First-principles data

When trigonal Ag3O (P-31m, #162) is calculated with CHGNet 0.3.0 (machine-learned potential), the average volume per atom is 16 Å³ per atom. Experimentally, it has a volume of 15.16 Å³/atom (diffraction).
When orthorhombic AlGa5P6 (Pmm2, #25) is calculated with r²SCAN, the lowest zone-center optical phonon frequency (negative if imaginary) is 76.19 cm^-1, the average electronic part of the relative permittivity is 8.996 and the isotropically averaged refractive index n(λ → ∞) is 2.999.
When Cd3ZnS3Te (P3m1) (+3% biaxial strain in the (0001) plane, other dimensions held) is calculated with BEEF-vdW, the lowest zone-center optical phonon frequency (negative if imaginary) is 12.59 cm^-1.
When Bi2SO6 (Ccce) is calculated with GGA-PBEsol, the formation energy per atom is -1.4 eV/atom.
We ran GGA-PBEsol on trigonal CdLiAgO2 (P3m1, #156) (remark: without LO-TO splitting) and found that its highest optical phonon frequency at Γ is 473 cm^-1.
When monoclinic Cu2GeS3 (+0.5% biaxial strain in the (010) plane) is calculated with r²SCAN (remark: without LO-TO splitting), the highest optical phonon frequency at Γ is 395 cm^-1.
We ran HSE on hexagonal Cu2Ni (P-62m, #189) and found that its average volume per atom is 12 Å³ per atom.
When YHBr2 (P63/mmc) (+1.2% biaxial strain in the (0001) plane) is calculated with HSE06+D3 (remark: without LO-TO splitting), the highest optical phonon frequency at Γ is 1078 cm^-1.